KRb3Pt2H4 (space group P-4m2) (-2.4% uniaxial strain along [100], other dimensions held) was studied in DFT-r2SCAN (remark: without LO-TO splitting), where its highest zone-center phonon frequency equals 2020 cm-1. Within LDA (VWN), ordered SnSSe₀.₅Te₀.₅ (space group P3m1, #156) (-0.5% uniaxial strain along [1-100]) is found to have a density of states within about 0.2 eV of the Fermi level of 0.234 states/eV per atom. Hf3Ga5 (space group Pmmm) was studied in DFT-HSE06, where its lowest optical phonon at the zone centre (negative if imaginary) equals 87.77 cm⁻¹. Within PBEsol+DMFT, TlVOBr₃Cl (space group P1, #1) is found to have a calculated band gap of 0.29 eV. Pb2ZnSnTe4 (space group R3m) was studied in DFT-r2SCAN, where its formation energy equals -0.36 eV/atom. Within DFT-HSE06, B20 cobalt monosilicide (space group P2₁3, #198) (-1.5% uniaxial strain along [111]) is found to have an energy relative to the unstrained cell of 2.559 meV/atom and a uniaxial stress, positive in tension of -5.082 GPa. Within PET-MAD-S 1.6+D3(BJ) (machine-learned potential), Na₃H₂At (space group I4/mmm, #139) (-1% biaxial strain in the (001) plane) is found to have a volume of 20.0 Å³/atom. Within PBEsol+SOC, Y2Ag2ZnHgGa4 (space group C222) is found to have a density of states within about 0.2 eV of the Fermi level of 0.345 states/eV per atom. cinnabar cadmium telluride (-1.2% biaxial strain in the (10-10) plane) was studied in Stillinger-Weber (force field) (remark: without LO-TO splitting), where its highest zone-center phonon frequency equals 144 cm-1. As measured, unstrained CdTe (F-43m) has a highest zone-centre phonon of 141 cm⁻¹ (Raman scattering). Within PET-OMat-S (machine-learned potential), CaNi2Si (space group Pmmn) is found to have a volume of 16.9 Å³/atom. In experiments on CaNi2Si (P63/mmc), the volume is 17.16 Å³/atom (diffraction). trinickel silicide (Ni₃Si) (space group Pm3̄m, #221) (+4.5% shear strain between [110] and [001]) was studied in WC, where its lowest optical phonon at the zone centre (negative if imaginary) equals 206.8 cm⁻¹. TaRuRhNi (space group Pmmm) was studied in DFT-PBEsol, where its formation energy equals -0.39 eV/atom. Within DFT-PBEsol, Sr₄SbTe₂Cl (space group I4/mmm, #139) is found to have an elastic constant C13 of 10.60 GPa, an elastic constant C33 of 61.23 GPa, an elastic constant C44 of 13.74 GPa, a Poisson's ratio (Hill average) of 0.243, a longitudinal speed of sound in a polycrystal of 3.594 km/s and a transverse speed of sound in a polycrystal of 2.094 km/s. Within SOGGA, ordered Sn₀.₆₂₅Si₀.₃₇₅ (space group P4̄3m, #215) is found to have a shear modulus (Hill average) of 31.60 GPa, a Young's modulus (Hill average) of 80.06 GPa, an elastic constant C11 of 87.83 GPa, an elastic constant C12 of 41.94 GPa, an elastic constant C44 of 39.16 GPa and a Poisson's ratio (Hill average) of 0.267. Within optB86b-vdW, MgZr₂Sn (space group P4/mmm, #123) is found to have a formation energy of -0.33 eV/atom. Within EAM (force field), WMoNi2 (space group Pm) is found to have a shear modulus (Hill average) of 69.52 GPa, a Young's modulus (Hill average) of 181.6 GPa, a Poisson's ratio (Hill average) of 0.306, a longitudinal speed of sound in a polycrystal of 4.577 km/s, a transverse speed of sound in a polycrystal of 2.421 km/s and an elastic Debye temperature of 335.1 K. BaCu (space group Cmcm, #63) (on the lattice of BaZn) was studied in DFT-HSE06, where its density of states within about 0.2 eV of the Fermi level equals 0.741 states/eV per atom and its mean Fermi velocity equals 4.123 10⁵ m/s. Within DFT (LDA), BaSrWAlO₆ (space group F4̄3m, #216) is found to have a formation energy of -3.25 eV/atom. Within MACE-MPA-0 (machine-learned potential), chalcopyrite MgSiAs2 (space group I-42d) is found to have a formation energy of -0.31 eV/atom. Within DFT-r2SCAN, Ba₂CdIn (space group Fm3̄m, #225) (on the lattice of Ba2ZnIn) is found to have a lowest optical phonon at the zone centre (negative if imaginary) of 53.65 cm⁻¹. Within PET-MAD-S 1.6+D3(BJ) (machine-learned potential), ordered Zn₀.₂Hg₀.₈S₀.₂Se₀.₂Te₀.₆ (space group Cm, #8) (remark: without LO-TO splitting) is found to have a highest zone-center phonon frequency of 243 cm-1. Ag₂ZnSnS₃Se (space group Cm, #8) was studied in PET-OMAD-S+D3(BJ) (machine-learned potential), where its lowest optical phonon at the zone centre (negative if imaginary) equals 37.66 cm⁻¹. Within DFT-r2SCAN, Al5Bi3Se3 (space group Pmm2) is found to have a volume of 30.1 Å³/atom. Zr₂NbC₂N (space group I4/mmm, #139) was studied in DFT-PBEsol, where its bulk modulus equals 266 GPa.